According to r2SCAN+rVV10, WSnSe4 (space group Cm) has a lattice parameter a of 12.70 angstrom, a b lattice parameter of 3.461 angstrom, a unit-cell edge length c of 6.637 angstrom, a crystallographic density Dx of 7.166 g/cc, an average distance from each atom to its closest neighbor of 2.570 angstrom and a lattice angle β of the conventional cell of 100.7 °. At the r2SCAN level, tetragonal Sn2GePb (space group I-42d, #122) (+0.75% uniaxial strain along [001]) shows a lattice parameter a of 6.440 angstrom, a unit-cell edge length c of 12.88 angstrom, a crystallographic density Dx of 6.432 g/cc, an average distance from each atom to its closest neighbor of 2.735 angstrom, a d_min(Pb–first shell) of 2.910 angstrom and a longest Pb–X distance (X = first-shell neighbor) of 2.910 angstrom. At the r2SCAN level, CoNiV2Sb4 (space group P-3m1) (-1.5% biaxial strain in the (0001) plane) shows a lattice parameter a of 3.697 angstrom, a unit-cell edge length c of 12.12 angstrom, a crystallographic density Dx of 8.177 g/cc, an average distance from each atom to its closest neighbor of 2.573 angstrom, a d_min(Ni–first shell) of 2.549 angstrom and a longest Ni–X distance (X = first-shell neighbor) of 2.549 angstrom. At the HSE06 level, trigonal Hf2CN4 (space group P-3m1, #164) shows a lattice parameter a of 3.521 angstrom, a unit-cell edge length c of 8.023 angstrom, a crystallographic density Dx of 8.194 g/cc, an average distance from each atom to its closest neighbor of 1.715 angstrom, a d_min(Hf–first shell) of 2.085 angstrom and a longest Hf–X distance (X = first-shell neighbor) of 2.162 angstrom. At the HSE06 level, orthorhombic Cu2TiSe2Te (space group Imm2, #44) (+1.5% biaxial strain in the (001) plane) shows a lattice parameter a of 4.162 angstrom, a b lattice parameter of 11.98 angstrom, a unit-cell edge length c of 5.764 angstrom, a crystallographic density Dx of 5.321 g/cc, an average distance from each atom to its closest neighbor of 2.436 angstrom and a d_min(Cu–first shell) of 2.443 angstrom. At the PBEsol level, cotunnite (PbCl2) (space group Pnma) shows a lattice parameter a of 7.546 angstrom, a b lattice parameter of 4.486 angstrom, a unit-cell edge length c of 9.075 angstrom, a crystallographic density Dx of 6.013 g/cc and an average distance from each atom to its closest neighbor of 2.848 angstrom. Experimentally, PbCl2 (Pnma) has a = 7.608, b = 4.525, c = 9.03 Å (diffraction, on the paper's own axes) and a density of 5.8 g/cm³ (cotunnite). According to HSE06, orthorhombic aluminium titanate (space group Pnnm, #58) (+2% biaxial strain in the (010) plane) has a lattice parameter a of 7.990 angstrom, a b lattice parameter of 8.071 angstrom, a unit-cell edge length c of 5.928 angstrom, a crystallographic density Dx of 3.159 g/cc, an average distance from each atom to its closest neighbor of 1.832 angstrom and a d_min(Ti–first shell) of 1.773 angstrom. Experimentally, unstrained Al2TiO5 (Cmcm) has a density of 3.68 g/cm³ (theoretical full density). At the r2SCAN level, tetragonal Li4UO5 (space group I4/m, #87) (+1.5% biaxial strain in the (001) plane) shows a lattice parameter a of 6.790 angstrom, a unit-cell edge length c of 4.405 angstrom, a crystallographic density Dx of 5.655 g/cc, an average distance from each atom to its closest neighbor of 2.036 angstrom, a d_min(U–first shell) of 2.026 angstrom and a longest U–X distance (X = first-shell neighbor) of 2.202 angstrom. In experiments on unstrained Li4UO5 (I4/m), a = 6.72, c = 4.451 Å (298 K, powder X-ray diffraction).